## GaAl6BP8 (P-42m)
PBE results
volumetric mass density: 2.601 g/cm³
mean distance to the closest neighbouring atom: 2.269 Å
lattice parameter a: 5.389 Å
unit-cell parameter c: 10.78 Å
mean first-shell distance at the P site: 2.306 Å

## SnAgIn3 (Cm, No. 8)
PBEsol results
formation energy per atom: 0.02 eV per atom

## ZnSiN2 (P3m1, No. 156), +2.25% (0001) biaxial strain, out-of-plane dimension fixed
MACE-MPA-0 (machine-learned potential) results
remark: without LO-TO splitting
highest-frequency Γ mode without LO–TO splitting: 929 cm-1

## 15R-SiC (R3m, No. 160)
PBE+D3(BJ) results
formation energy per atom: -0.33 eV per atom
lab value: formation enthalpy -65.6 kJ/mol (15R, 298 K)

## Pb3C2Ge (P3m1, No. 156)
PET-OMat-S (machine-learned potential) results
elastic constant C44: 18.26 GPa
ν (Hill average): 0.344
v_L (polycrystal): 3.029 km/s
transverse acoustic velocity v_T in polycrystalline form: 1.477 km/s
Debye temperature (elastic): 172.4 K

## MoPtSe2Te2 (P3m1, No. 156)
r²SCAN+D3(BJ) results
electronic density of states near the Fermi level (within about 0.2 eV): 0.490 states/eV per atom

## InBAl2Sb4 (Pm, No. 6)
PET-OMat-S+D3(BJ) (machine-learned potential) results
atomic volume: 27.3 A^3/atom

## β-ZnNi (Pm-3m, No. 221)
MACE-MPA-0 (machine-learned potential) results
formation energy per atom: -0.24 eV per atom

## Bi2SbTe3 (P-3m1, No. 164)
PBEsol results
atomic volume: 31.2 A^3/atom

## In4Se3S (P3m1, No. 156)
PBE+D3(BJ) results
harmonic average of the effective mass of holes over crystal directions: 0.153 m_e
Voigt–Reuss–Hill shear modulus: 14.50 GPa
modulus of elasticity (Hill average): 37.00 GPa
elastic constant C11: 64.66 GPa
elastic constant C12: 21.38 GPa

## PtPN3 (Amm2, No. 38)
PET-OMAD-S (machine-learned potential) results
atomic volume: 16.0 A^3/atom

## Fe3O4 (I41md)
PBEsol results
electronic density of states near the Fermi level (within about 0.4 eV): 0.512 states/eV per atom

## Sr2Pd2In (C2/c), -0.8% uniaxial strain along [001]
PBEsol results
atomic volume: 24.8 A^3/atom
lab value: unstrained Sr2Pd2In (C2/c): volume 25.54 Å³/atom (diffraction)

## Al3Ga3N5As (Cm, No. 8)
PBE results
electronic density of states near the Fermi level (within about 0.4 eV): 0.047 states/eV per atom

## AgKN2O4 (Cm, No. 8)
SevenNet-l3i5+D3(BJ) (machine-learned potential) results
softest optical mode frequency at q = 0 (negative if unstable): 28.42 cm-1

## GaInTe2 (I4/mcm, No. 140), pressure: 4 GPa, input structure: I4/mcm
SCAN results
remark: doubtful: it includes the strain energy of another functional's geometry
enthalpy relative to the I222 phase: -53.98 meV/atom

## Cu5IrWTi3 (Amm2, No. 38), under an applied pressure of 6 GPa
r²SCAN results
maximum first-shell Cu–neighbour separation r_max: 3.069 Å
relative volume variation: -2.980 %

## Ni2NbZr (Pm, No. 6), -3.6% uniaxial deformation along [010], cell otherwise fixed
r²SCAN results
mean distance to the closest neighbouring atom: 2.515 Å
shortest Nb–neighbor distance in the first coordination shell: 2.550 Å
maximum first-shell Nb–neighbour separation r_max: 2.764 Å

## PtVS4 (P2/m, No. 10), in the VPtSe4 lattice
PBE+D3(BJ) results
mean distance to the closest neighbouring atom: 2.421 Å
average of the 3 shortest interatomic distances from the S site: 2.425 Å

## Ga2S2Te (I41md, No. 109), -3.6% (001) biaxial strain
PBE results
theoretical VBM–CBM gap: 1.81 eV

## rock-salt NaBr (Fm-3m), +3% biaxial strain in the (001) plane
PW91 results
energy difference ΔE with respect to the unstrained lattice: 4.886 meV/atom
avg. in-plane stress (+ = tension): 1.094 GPa

## MnCrO4 (P21/m, No. 11)
PBE+U results
magnetic moment: 0.83 Bohr magnetons per atom
lab value: Mn0.5Cr0.5O2 (alloy, orthorhombically distorted rutile, CaCl2 type, Pnnm): saturation moment per atom 0.107 μB

## Ba2ZrTiO6 (P4/mmm), at 4 GPa
rigid-ion Morse (force field) results
atomic volume: 13.5 A^3/atom

## NbZrPb2O6 (P4/mmm, No. 123)
PBE results
electronic density of states near the Fermi level (within about 0.2 eV): 0.346 states/eV per atom

## Ni3Sn4 (C2/m)
LDA results
electronic density of states near the Fermi level (within about 0.2 eV): 0.391 states/eV per atom

## Ge2BiSb3Te8 (Pm), +0.75% biaxial strain in the (001) plane
HSE06@PBE results
remark: doubtful: the k-points may have missed a band edge, or a crossing of bands
theoretical VBM–CBM gap: 0.40 eV

## IrPt7Si8 (Pm), +3% biaxial strain in the (100) plane
r²SCAN results
electronic density of states near the Fermi level (within about 0.4 eV): 0.255 states/eV per atom
avg. in-plane stress (+ = tension): 9.111 GPa

## TiIr3Si3Ge (Pm)
SevenNet-0 (machine-learned potential) results
remark: doubtful: it relaxed to a cell whose proportions differ from the given one's by over 8%
atomic volume: 15.1 A^3/atom

## pyrochlore Zr2Y2O7, -2.4% (001) biaxial strain
PBEsol results
theoretical E_g (direct): 2.544 eV

## MnLiSeTe (Cm, No. 8), uniaxial strain ∥ [100]: +3%
PBEsol results
magnetic moment: 0.00 Bohr magnetons per atom

## Al3NiCoIr (P3m1, No. 156)
MACE-MPA-0 (machine-learned potential) results
compression modulus: 194 GPa

## SnSi4C5 (R3m, No. 160), +1.2% (11-20) biaxial strain
PET-OMAD-S+D3(BJ) (machine-learned potential) results
atomic volume: 11.4 A^3/atom